First-principles data

Calculations on Eu6PbSnO2 [Fm-3m] with r2SCAN meta-GGA yield an average volume per atom of 25.3 Å³ per atom. With DD-r2SCANH with spin-orbit coupling, we obtain for monoclinic LiBiP$_2$O$_7$ [C2] a minimum direct energy gap less the fundamental gap with the dielectric-dependent hybrid DD-r²SCANH of 0.12 eV. With r2SCAN meta-GGA, we obtain for trigonal NiMn$_2$F$_6$ [P-31m] a calculated direct band gap of 2.39 eV. Calculations on LiOs7Pd2 [P-6m2] with GGA-PBE yield a net spin moment of 0.00 μB per atom. With r2SCAN meta-GGA, we obtain for monoclinic Mg$_2$ScO$_2$(BO$_3$) [Pm] an average volume per atom of 10.1 Å³ per atom. Calculations on tetragonal Ca$_2$C$_3$ [I4/mmm] with HSE06 hybrid DFT yield a calculated direct band gap of 1.53 eV. With GGA-PBE, we obtain for orthorhombic Ni$_6$P [Pmmn] a net spin moment of 0.00 μB per atom. Calculations on hexagonal K$_6$HgS$_4$ [P6$_3$mc] with HSEsol yield a calculated E$_g$ of 2.66 eV. With r2SCAN meta-GGA, we obtain for tetragonal RbPd$_2$Tl$_2$ [I4/mmm] a formation energy from the elements of -0.14 eV/atom. Calculations on orthorhombic Rb$_2$Pt$_3$Se$_4$ [Fmmm] with r2SCAN meta-GGA yield a formation energy from the elements of -0.80 eV/atom. With GGA-PBE, we obtain for ferroelectric LiNbO3 [R3c] a formation energy from the elements of -2.57 eV/atom. Experiment gives LiNbO3 (R3c) a formation enthalpy of -1365.2 kJ/mol (hexagonal, 298 K). Calculations on monoclinic Pb$_2$PtI$_6$ [P2$_1$/c] with r2SCAN meta-GGA yield a volumetric mass density of 6.09 g/cc, an energy relative to competing phases of 33 meV per atom and a cohesion energy of 2.64 eV/atom. Calculations on hexagonal Mo$_3$AsSe$_3$ [P6$_3$/m] with GGA-PBE yield a largest local moment of 0.17 Bohr magnetons, a μ_0M_s of 0.06 T, an abs((N_↑ − N_↓)/(N_↑ + N_↓)) at E$_F$ of 57 % and a ferromagnetic stabilization energy relative to the lowest competing magnetic order of 3 meV per magnetic atom. Calculations on tetragonal K$_2$CuPdCl$_5$ [P4/mmm] with r2SCAN meta-GGA yield a net spin moment of 0.00 μB per atom. Calculations on hexagonal V$_5$Si$_3$C [P6$_3$/mcm] with r2SCAN meta-GGA yield a formation energy from the elements of -0.64 eV/atom. With GGA-PBE, we obtain for BaS3 [P-421m] an average volume per atom of 25.5 Å³ per atom. In the lab, BaS3 (P21212) shows a volume of 24.16 Å³/atom (diffraction).